Calculated properties

With PBEsol, we obtain for vanadium sesquioxide in R3̄m (+1.6% biaxial strain in the (0001) plane, other dimensions held) a density of states within about 0.2 eV of the Fermi level of 0.448 states/eV per atom, an energy relative to the unstrained cell of 11.52 meV/atom and a mean in-plane stress, positive in tension of 6.269 GPa.
With PBE, we obtain for chalcostibite CuSbS2 in Pnma a longest distance from S to its first shell of neighbours of 2.616 Å.
With PBEsol, we obtain for titanium dioxide-II (-1.5% biaxial strain in the (001) plane) a lattice constant a of 4.470 Å, a lattice constant b of 5.418 Å, a lattice constant c of 4.951 Å, a density of 4.424 g/cm³, a mean distance to the nearest neighbour of 1.867 Å and a shortest distance from O to its first shell of neighbours of 1.867 Å. Experiment gives TiO2 (Pbcn) a = 4.531, b = 5.501, c = 4.906 Å (powder, on the paper's own axes). Experiment gives unstrained TiO2 (columbite TiO2-II, Pbcn) a density of 4.33 g/cm³.
Calculations on NbPtS4 in P2/m with rev-vdW-DF2 (remark: doubtful: it includes the strain energy of another functional's geometry) yield a formation energy of -0.76 eV/atom.
With PET-OMat-S (machine-learned potential), we obtain for TaW2N3 in P-6m2 a volume of 10.6 Å³/atom.
With r²SCAN, we obtain for Ag₄Bi in Ccce (at 0.5 GPa) a volume of 21.3 Å³/atom.
Calculations on ZrTiWN3 in P3m1 with PET-OMat-S (machine-learned potential) yield a formation energy of -1.15 eV/atom.
Calculations on In₃As₂Sb in P1 (+2.25% biaxial strain in the (010) plane, other dimensions held) with r²SCAN yield an energy relative to the unstrained cell of 11.39 meV/atom and a mean in-plane stress, positive in tension of 2.537 GPa.
With rev-vdW-DF2, we obtain for Ge4SSe3 in Pm (-0.5% uniaxial strain along [010]) a mean electron effective mass of 0.25 m_e.
With PBEsol, we obtain for IrAgCd₄Ga₂ in R3m a density of 9.564 g/cm³, a mean distance to the nearest neighbour of 2.704 Å, a lattice constant a of 4.333 Å, a lattice constant c of 28.49 Å and a mean distance from the Ga site to its 14 nearest neighbours of 3.179 Å.
With PET-OMat-S (machine-learned potential), we obtain for Ni₄FePt₃ in I4/mmm a formation energy of -0.12 eV/atom.
Calculations on Li₂NbVO₆ in R3 with PBEsol yield a theoretical smallest direct gap of 2.965 eV.